First-principles data

- rhombohedral Ag6AsPS6 (space group R3), +2.4% uniaxial strain along [0001]: r2SCAN calculated bandgap energy 1.38 eV
- hexagonal WMoSe4 (space group P-6m2), on the lattice of WMoS4: rev-vdW-DF2 calculated bandgap energy 0.55 eV; vs experiment: Mo0.5W0.5Se2 (monolayer, P63/mmc): optical gap = 1.57 eV (monolayer, 300 K, photoluminescence)
- wurtzite CdSe (space group P63mc): PBEsol bulk modulus B0 53 GPa; vs experiment: bulk modulus = 53.2 GPa (ultrasonics)
- orthorhombic CdZnSiTe4 (space group Aem2): PBE electron effective mass 0.69 m0
- cubic BAs (space group F-43m), on the lattice of BP: r2SCAN directional harmonic mean hole mass ⟨1/mh*⟩⁻¹ 0.217 m0
- orthorhombic Cs2Ni3P2I2 (space group Fmm2), at 1 GPa: PBEsol longest Cs–X distance (X = first-shell neighbor) 3.840 Å, change in cell volume -6.118 %
- Au2Ga2SeTe3 (space group Fmm2): PBE density 4.754 g/cc, avg. NN distance rNN 2.540 Å, a 6.407 Å, lattice parameter b 15.68 Å, unit cell dimension c 13.84 Å, mean Au-site bond distance (CN = 10) 3.827 Å
- trigonal Sm3Cr5GeO14 (space group P3): PBE+U average volume per atom 12.9 Å3/atom
- HfSeTe, sheet: HSE06 (remark: doubtful) ionization energy 5.84 eV
- orthorhombic Mn2CoNi (space group Pmmm), at 8 GPa: rVV10 net magnetization 0.04 μB per atom
- CaZrO3 (space group P4mm): HSE06@PBE calculated bandgap energy 5.23 eV
- HfZrS2Se2, 2D form, +1% biaxial strain in its plane: PBE calculated minimum vertical band gap 0.820 eV
- tetragonal Ta2Ag (space group I4/mcm), on the lattice of Ta2Ni: PBEsol density of states within about 0.2 eV of the Fermi energy 0.619 states/eV per atom
- monoclinic ZrTiSn2S8 (space group P2/m), +1.6% biaxial strain in the (001) plane: PBE+D3(BJ) a 6.430 Å, lattice parameter b 3.642 Å, unit cell dimension c 11.15 Å, density 4.027 g/cc, avg. NN distance rNN 2.524 Å, shortest S–X distance (X in the first shell) 2.466 Å
- Sb3GaSe4Te2, 2D form: PBE (remark: doubtful) electron affinity 4.62 eV
- orthorhombic Cs2HgGeCl6 (space group Amm2): r2SCAN average volume per atom 30.9 Å3/atom